{"formula": "ScAlO3", "sg": "R32", "xc": "MACE-MPA-0 (machine-learned potential)", "elastic modulus C44 [GPa]": 88.80, "maximum zone-centre phonon frequency ω_max of the modelled cell [1/cm]": 654.4, "Poisson's ratio (Voigt–Reuss–Hill average)": 0.281, "aggregate compressional wave velocity V_P [km/s]": 9.112, "speed of sound (shear waves, polycrystal) [km/s]": 5.029, "Debye temperature (elastic) [K]": 766.1, "lab value": "ScAlO3 (Pnma): longitudinal speed of sound = 9.25 km/s (polycrystal, bulk density 4.15 g/cm3); ScAlO3 (perovskite, Pnma): transverse speed of sound = 5.72 km/s (isotropic aggregate value)"}
{"formula": "trigonal Ga2CO", "sg": "#156", "xc": "MACE-MPA-0 (machine-learned potential)", "elastic modulus C44 [GPa]": 40.87}
{"formula": "tetragonal AgFeAs", "sg": "#129", "xc": "SevenNet-l3i5 (machine-learned potential)", "remark": "doubtful: it relaxed to a cell whose proportions differ from the given one's by over 8%", "elastic modulus C44 [GPa]": 12.30, "Poisson's ratio (Voigt–Reuss–Hill average)": 0.436}
{"formula": "trigonal ScInN2", "sg": "#156", "xc": "r2SCAN+D3(BJ)", "elastic modulus C44 [GPa]": 53.78, "Poisson's ratio (Voigt–Reuss–Hill average)": 0.346, "aggregate compressional wave velocity V_P [km/s]": 6.325, "speed of sound (shear waves, polycrystal) [km/s]": 3.070, "Debye temperature (elastic) [K]": 418.5}
{"formula": "trigonal In2Ga3AlN6", "sg": "#156", "xc": "GFN1-xTB (tight binding)", "elastic modulus C44 [GPa]": 32.78}
{"formula": "rhombohedral Cd2AsI", "sg": "#160", "xc": "PBEsol", "remark": "doubtful", "elastic modulus C44 [GPa]": 2.90, "Poisson's ratio (Voigt–Reuss–Hill average)": 0.391, "aggregate compressional wave velocity V_P [km/s]": 2.530, "speed of sound (shear waves, polycrystal) [km/s]": 1.069, "Debye temperature (elastic) [K]": 112.5}
{"formula": "Hf2ZrCN2", "sg": "I4/mmm", "xc": "MACE-MPA-0 (machine-learned potential)", "elastic modulus C44 [GPa]": 149.8}
{"formula": "Co3PdAg5Sn3", "sg": "P3m1", "xc": "MACE-MPA-0 (machine-learned potential)", "elastic modulus C44 [GPa]": 11.70, "maximum zone-centre phonon frequency ω_max of the modelled cell [1/cm]": 184.0}
{"formula": "CdZn5S6", "sg": "P3m1", "xc": "LDA", "elastic modulus C44 [GPa]": 26.40, "Poisson's ratio (Voigt–Reuss–Hill average)": 0.326, "aggregate compressional wave velocity V_P [km/s]": 5.253, "speed of sound (shear waves, polycrystal) [km/s]": 2.668, "Debye temperature (elastic) [K]": 331.4}
{"formula": "chalcopyrite cadmium germanium arsenide", "xc": "PBE", "elastic modulus C44 [GPa]": 35.64, "Poisson's ratio (Voigt–Reuss–Hill average)": 0.283, "aggregate compressional wave velocity V_P [km/s]": 4.116, "speed of sound (shear waves, polycrystal) [km/s]": 2.265, "Debye temperature (elastic) [K]": 252.0, "lab value": "C44 = 42.1 GPa (tetragonal, single crystal, 298 K), Poisson's ratio = 0.315, longitudinal speed of sound = 3.78 km/s, Debye temperature = 257 K (chalcopyrite, 4.2 K, from elastic constants)"}
{"formula": "rhombohedral InAlNSb", "sg": "#160", "xc": "PET-MAD-S 1.6 (machine-learned potential)", "elastic modulus C44 [GPa]": 23.76}
{"formula": "NiAgCu2", "sg": "I-4m2", "xc": "PET-OMat-S (machine-learned potential)", "elastic modulus C44 [GPa]": 67.98, "Poisson's ratio (Voigt–Reuss–Hill average)": 0.360}
{"formula": "trigonal Mg2CdZnO4", "sg": "#156", "xc": "MACE-MPA-0 (machine-learned potential)", "elastic modulus C44 [GPa]": 28.87, "Poisson's ratio (Voigt–Reuss–Hill average)": 0.351, "aggregate compressional wave velocity V_P [km/s]": 5.739, "speed of sound (shear waves, polycrystal) [km/s]": 2.746, "Debye temperature (elastic) [K]": 387.8}
{"formula": "Zn5S4Se", "sg": "R3m", "xc": "PET-MAD-S 1.6 (machine-learned potential)", "elastic modulus C44 [GPa]": 29.26}
{"formula": "cesium tin(IV) iodide double perovskite", "xc": "PBEsol", "remark": "doubtful", "elastic modulus C44 [GPa]": 7.89}
{"formula": "tetragonal SrCaAsBr", "sg": "#123", "xc": "PBE", "elastic modulus C44 [GPa]": 15.66, "Poisson's ratio (Voigt–Reuss–Hill average)": 0.243, "aggregate compressional wave velocity V_P [km/s]": 4.166, "speed of sound (shear waves, polycrystal) [km/s]": 2.426, "Debye temperature (elastic) [K]": 257.6}
{"formula": "rhombohedral Ca2F3Cl", "sg": "#160", "xc": "PET-MAD-S 1.6 (machine-learned potential)", "elastic modulus C44 [GPa]": 24.03}
{"formula": "trigonal Sn2Si3C4Ge", "sg": "#156", "xc": "PET-OMat-S (machine-learned potential)", "elastic modulus C44 [GPa]": 77.52}
{"formula": "trigonal Sn4S4Te3Se", "sg": "#156", "xc": "PET-MAD-S 1.6+D3(BJ) (machine-learned potential)", "elastic modulus C44 [GPa]": 8.62}
{"formula": "rhombohedral MgZn4S5", "sg": "#160", "xc": "PET-OMat-S (machine-learned potential)", "elastic modulus C44 [GPa]": 25.21}
{"formula": "hexagonal TaNb5N6", "sg": "#189", "xc": "PET-OMAD-S (machine-learned potential)", "elastic modulus C44 [GPa]": 192.6, "Poisson's ratio (Voigt–Reuss–Hill average)": 0.256, "aggregate compressional wave velocity V_P [km/s]": 7.398, "speed of sound (shear waves, polycrystal) [km/s]": 4.238, "Debye temperature (elastic) [K]": 641.2}
{"formula": "hexagonal Ni2CdPb", "sg": "#187", "xc": "PET-OMat-S (machine-learned potential)", "elastic modulus C44 [GPa]": 32.00}
{"formula": "rhombohedral InAlO3", "sg": "#161", "xc": "SevenNet-l3i5 (machine-learned potential)", "elastic modulus C44 [GPa]": 83.16, "Poisson's ratio (Voigt–Reuss–Hill average)": 0.268, "aggregate compressional wave velocity V_P [km/s]": 6.969, "speed of sound (shear waves, polycrystal) [km/s]": 3.925, "Debye temperature (elastic) [K]": 592.5}
{"formula": "PbSb2O6-type SrSb2O6", "sg": "P-31m", "xc": "SevenNet-l3i5 (machine-learned potential)", "elastic modulus C44 [GPa]": 36.20, "Poisson's ratio (Voigt–Reuss–Hill average)": 0.287, "aggregate compressional wave velocity V_P [km/s]": 5.326, "speed of sound (shear waves, polycrystal) [km/s]": 2.911, "Debye temperature (elastic) [K]": 391.4}